DFT results

tetragonal CoFeMo4B4 in P4/m, (110)-plane biaxial strain: +2% by LDA → computed VBM–CBM gap 0.0 eV
rhombohedral ZnGaInO4 in R3m, ε_[11-20] = -3%, uniaxial by r2SCAN → computed VBM–CBM gap 1.7 eV; vs lab value: unstrained ZnGaInO4 (R-3m): band gap 3.5 eV (single crystal)
alpha-SnO in P4/nmm, (001)-plane biaxial strain: +2.4% by LDA → computed VBM–CBM gap 0.4 eV; vs lab value: unstrained SnO (P4/nmm): band gap 0.7 eV
hexagonal FeCo in P-6m2, -1.5% (0001) biaxial strain, out-of-plane dimension fixed by WC → computed VBM–CBM gap 0.0 eV; vs lab value: unstrained FeCo (phase not stated): band gap 0 eV (metallic, no gap)
MgZnGaAl3O8 in R3m, +1.6% biaxial strain in the (0001) plane, other dimensions held by HSE06@PBE → computed VBM–CBM gap 5.5 eV
monoclinic ordered PbSe0.5Te0.5 in C2/m, ordering with P2/m symmetry, 50% of pairs unlike by HSE06 → computed VBM–CBM gap 0.9 eV; vs lab value: PbSe0.5Te0.5 (alloy, Fm-3m): band gap 0.3 eV (300 K, optical gap)
ZrPtSi in F-43m by GW (G₀W₀@PBE) → computed VBM–CBM gap 1.7 eV
orthorhombic HgSrPBr in Pmm2, ε_[010] = +2%, uniaxial by HSE06@PBE → computed VBM–CBM gap 1.0 eV
hexagonal ordered W0.25Mo0.75Te2 in P-6m2, ε_[11-20] = -2%, uniaxial by HSE06@PBE → computed VBM–CBM gap 1.1 eV
rhombohedral Zn2PBr in R3m by HSEsol → computed VBM–CBM gap 0.7 eV
In2AlAs3 in I-4m2 by optB88-vdW → computed VBM–CBM gap 0.0 eV
monoclinic ordered Hf0.5Zr0.5O2 in Pc by HSE06@PBE → computed VBM–CBM gap 6.0 eV
monoclinic ZrNb2N3 in P2/m, cell parameters taken from Hf2ZrN3 by r2SCAN → computed VBM–CBM gap 0.0 eV
orthorhombic ordered GeTe0.5Se0.5 in Pmc21, ε_[100] = -3.6%, uniaxial by GLLB-SC → computed VBM–CBM gap 0.8 eV
Ba3PbTi2O9 in P4mm, at 15 GPa by HSE06 → computed VBM–CBM gap 2.3 eV
trigonal ordered Mg0.5Zn0.5O in P3m1, (0001)-plane biaxial strain: -1.5% by PBEsol → computed VBM–CBM gap 1.7 eV; vs lab value: Mg0.5Zn0.5O (alloy): band gap 4.5 eV (film, metastable solid solution)
tetragonal Al7YN8 in P4/mmm by HSE06@PBE → computed VBM–CBM gap 1.7 eV
monoclinic LiKH2O2 in Pm by PBEsol → computed VBM–CBM gap 3.0 eV
monoclinic ZrS2 in P21/c, (010)-plane biaxial strain: +0.8% by PBE0@PBE → computed VBM–CBM gap 2.3 eV; vs lab value: ZrS2 (P-3m1): band gap 1.68 eV (n-type)
GaAl3Sb4 in Cc by PBEsol+D3(BJ) → computed VBM–CBM gap 0.7 eV
tetragonal CuNiCo in I4mm by AM05 → computed VBM–CBM gap 0.0 eV
monoclinic MoTiGe4 in P2/c by LDA → computed VBM–CBM gap 0.0 eV
tetragonal Mo3Nb in P4/mmm by BLYP → computed VBM–CBM gap 0.0 eV
tetragonal CoFeO2 in P4/mmm by LAK (remark: not the ground state) → computed VBM–CBM gap 0.0 eV
cubic ordered Mg0.75Zn0.25O in Pm-3m by GW (G₀W₀@PBE) → computed VBM–CBM gap 4.5 eV
orthorhombic ordered GaSe0.5S0.5 in Pmn21, under 2 GPa pressure by HSE06@PBE → computed VBM–CBM gap 2.4 eV
SnGe3Si2N8 in Imm2, +1% biaxial strain in the (001) plane by PBEsol → computed VBM–CBM gap 2.1 eV
rhombohedral ordered Al0.5In0.5N in R3m, (0001)-plane biaxial strain: +2% by WC → computed VBM–CBM gap 0.8 eV; vs lab value: Al0.5In0.5N (alloy, wurtzite, P63mc): optical gap 2.56 eV (film, sputtered on sapphire, degenerate n-type 10^20-10^21 cm-3, Burstein-Moss shifted)
cubic W2SrBaO6 in Fm-3m by r²SCAN+rVV10 → computed VBM–CBM gap 0.0 eV
Cs2Pt in P63/mmc by HSE06 → computed VBM–CBM gap 2.5 eV
cubic YAgCs2Cl6 in Fm-3m by HSE06@PBE → computed VBM–CBM gap 5.5 eV
tetragonal NiRuGe2 in P4/mmm, cell parameters taken from RuNiSi2 by r2SCAN → computed VBM–CBM gap 0.0 eV